Ba2In2O5 (space group C2/c, no. 15) / DFT-LDA / calculated maximum gap around the Fermi energy 0.805 eV / calculated energy gap between occupied and unoccupied states 0.805 eV; vs observed: Ba2In2O5 (Ima2): optical gap 2.94 eV (at an unstated temperature, by diffuse reflectance spectroscopy, on a polycrystal)
FrKAg2Te2 (space group P-3m1), S substituting for Te, 1 in 8 / HISS / calculated maximum gap around the Fermi energy 1.448 eV / calculated energy gap between occupied and unoccupied states 1.448 eV
In2SnTe (space group I-42d, no. 122) / PBEsol0 (remark: doubtful) / calculated maximum gap around the Fermi energy 0.659 eV / calculated energy gap between occupied and unoccupied states 0.659 eV
Ba3Sn2O7 (space group I4/mmm, no. 139), lead atom occupying a tin lattice site, 1/4 substitution / GW (G0W0 from r2SCAN) / calculated maximum gap around the Fermi energy 2.644 eV / calculated energy gap between occupied and unoccupied states 2.644 eV
Cd7ZnS5Se3 (space group P3m1), neutral Cd vacancy (site 3 of 7), 48-atom cell / B3PW91 (remark: doubtful: the moment doesn't fit the electron count, so bands are partly filled on this k-mesh) / calculated maximum gap around the Fermi energy 1.135 eV / calculated energy gap between occupied and unoccupied states 0.000 eV / net magnetic moment of the simulation cell (spin only) 1 μ_B / maximum local spin moment 0.121 μ_B
Sn2S3, neutral tin-on-sulfur antisite (3-fold site) in a sheet, simulation box of 30 atoms / HSE06 hybrid DFT / calculated maximum gap around the Fermi energy 0.534 eV / calculated energy gap between occupied and unoccupied states 0.534 eV
perovskite CrMn2SbO6, neutral antimony vacancy defect, simulation box of 40 atoms / HSE06 hybrid DFT (remark: not the ground state) / calculated maximum gap around the Fermi energy 1.259 eV / calculated energy gap between occupied and unoccupied states 0.000 eV / net magnetic moment of the simulation cell (spin only) 47 μ_B / maximum local spin moment 4.572 μ_B
Cs2Cd2SPo2 (space group C2/m, no. 12), neutral native sulfur interstitial, simulation box of 28 atoms / HSE06 hybrid DFT / calculated maximum gap around the Fermi energy 1.468 eV / calculated energy gap between occupied and unoccupied states 1.468 eV